DFT results

According to r2SCAN meta-GGA, Hf3 O9 Ra2 Sr1 (space group P6_3/mmc, no. 194) has a net magnetic moment of 0.00 μB per atom. In experiments on O3 Te1 Tl2 (Pban), the volume is 20.17 Å³/atom (298 K, diffraction). According to r2SCAN meta-GGA, O3 Te1 Tl2 (space group P-3m1, no. 164) has a volume of 23.7 Å³ per atom. At the G₀W₀@r²SCAN level, W2PSe4Cl3 (space group R3) shows a calculated excess of the least direct gap over the band gap by G0W0, before the exciton of 0.00 eV. At the r²SCAN+rVV10 level, tetragonal PbTiO3 (space group P4mm) shows a holes' distance to the next band at their edge of 2.03 eV, an electrons' least distance to the next band, among the states near their edge of 1.01 eV and a holes' least distance to the next band, among the states near their edge of 1.87 eV. According to r2SCAN meta-GGA, F1 H1 O1 Zn1 (space group Pmn2_1, no. 31) has a density of 4.67 g/cm³, an energy above competing phases of 9 meV/atom and a cohesive energy of 3.67 eV/atom. According to r²SCAN, from the Fermi surface, C1 Cd2 La3 (space group P4_132, no. 213) has a mean plasma frequency of 1.96 eV. In experiments on B2O3 (amorphous), the formation enthalpy is -297.6 kcal/mol (298 K, glass). At the r2SCAN meta-GGA level, beta-B2O3 shows a formation energy of -2.53 eV per atom. According to r2SCAN meta-GGA, Au1 Rb1 Te1 (space group Cmcm, no. 63) (temperature: 600, doping: 20) has a ratio of the best axis's power factor to that of a mix of grains, with holes of 2.93.